Computed values

WMoSn (I4/mmm, tetragonal), biaxial ε∥ = +1%, (001) plane
functional: rev-vdW-DF2
calculated band gap Eg: 0.00 eV

full-Heusler ScCo₂Sn, at 20 GPa
functional: OFR2
calculated band gap Eg: 0.00 eV

ordered Mg₀.₅Hg₀.₅SnAs₁.₅P₀.₅ (P1, triclinic)
functional: PBEsol0+SOC
calculated band gap Eg: 1.28 eV

ordered Ga₀.₂₅Al₀.₇₅N (C2/m, monoclinic), (001) plane strained biaxially by -1.5%, remaining dimensions unchanged
functional: DFT (PBEsol)
calculated band gap Eg: 3.23 eV
measured: Ga0.25Al0.75N (alloy, wurtzite, P63mc): band gap = 5.25 eV (film, 300 K, deep-UV photoluminescence)

PbS₂ (Pnnm, orthorhombic)
functional: mBJ
calculated band gap Eg: 1.61 eV

SrTiBr₆ (R3̄m, rhombohedral)
functional: hybrid DFT (HSE06)
calculated band gap Eg: 2.60 eV

Zr₂GeC (R3m, rhombohedral), lattice fixed to that of Ti₂GeC
functional: r²SCAN-L
calculated band gap Eg: 0.00 eV

CuSiAsSe (R3m), on the lattice of CuSiAsS
functional: hybrid DFT (HSE06)
remark: doubtful
calculated band gap Eg: 0.41 eV

HfSc2Au (P4/mmm)
functional: HISS
calculated band gap Eg: 0.00 eV

Cs5AuO2Se (P4/mmm)
functional: DD-r²SCANH
calculated band gap Eg: 3.46 eV

CuAgZn₂ (Fm3̄m, cubic), lattice fixed to that of PdAgZn₂
functional: N12
calculated band gap Eg: 0.00 eV

ordered Hg₀.₅Cd₀.₅S₀.₇₅Se₀.₂₅ (P3m1, trigonal)
functional: optB88-vdW
remark: doubtful: the gap is so narrow that the bands may be crossed or inverted
calculated band gap Eg: 0.12 eV

AgAlS2 (P3m1)
functional: hybrid DFT (HSE06)
calculated band gap Eg: 2.94 eV
measured: AgAlS2 (chalcopyrite, I-42d): band gap = 3.13 eV

TlZnInI2Br4 (C2)
functional: DD-PBE0+SOC
calculated band gap Eg: 3.39 eV

MoB₃ (R3̄m, rhombohedral)
functional: hybrid DFT (HSE06)
calculated band gap Eg: 0.00 eV

HfS₂ (Pca2₁, orthorhombic)
functional: DFT (PBEsol)
calculated band gap Eg: 0.99 eV
measured: HfS2 (P-3m1): band gap = 1.9 eV